First-principles data

* ZrHfCN [R3m], Zr-site W, site fraction 1/7: PBEsol D(E) averaged from about 0.4 eV below to about 0.4 eV above E_F 0.240 states/eV per atom
* HfSi7C8 [Pm], neutral vacant C site (site 7 of 8), 32 atoms per supercell: HSE06 (remark: doubtful) total spin moment per cell 0.500 μ_B, largest atomic spin magnetic moment 0.109 μ_B
* Al6MoNb [P4/mmm], neutral interstitial O atom, 32-atom cell, chemical potentials of the pure elements: PBE formation enthalpy -1.56 eV
* GeTe [Ibam], sheet, 2 layers: HSE06@PBE (remark: doubtful: the step to a band edge, which was taken from another method's bands, may not hold here) IP 4.90 eV
* Zn5S3SeTe [Imm2], (010) facet, 3.9 Å thick film: HSEsol E_vac − E_CBM 2.95 eV
* In3P2As [P3m1], neutral In-on-P antisite (site 2 of 2), 24-atom cell: r²SCAN avg. 1NN radial relaxation around the defect (+ outward, − inward) 0.172 Å, max. displacement of host atoms 0.192 Å
* Ga4Ru3 [P-1], neutral vacant Ga site (7-fold site), 35 atoms per supercell: PBEsol D(E) averaged from about 0.4 eV below to about 0.4 eV above E_F 0.732 states/eV per atom
* PtPd3Ge4 [Pm]: SevenNet-l3i5 (machine-learned potential) bulk elastic modulus 115 GPa
* wurtzite indium antimonide, (11-20) facet, 11.7 Å thick film: PBE surface formation energy 0.31 J m-2
* Pb2SSe [P3m1]: HSE06 computed widest band gap in the vicinity of the Fermi level 1.648 eV, computed E_gap (HOMO-LUMO) 1.648 eV [experiment: PbS0.5Se0.5 (alloy, Fm-3m): band gap = 0.33 eV (300 K)]
* 3R-calcium disilicide [R-3m]: r2SCAN+D3(BJ) (remark: doubtful: the average over energy may be far from the value at the Fermi level itself, and can even change the other way) D(E) averaged from about 0.4 eV below to about 0.4 eV above E_F 0.169 states/eV per atom
* SnGeSiN4 [Pm], Sn-site Ga (site 1 of 2), site fraction 1/4: HSE06 computed widest band gap in the vicinity of the Fermi level 2.259 eV, computed E_gap (HOMO-LUMO) 0.000 eV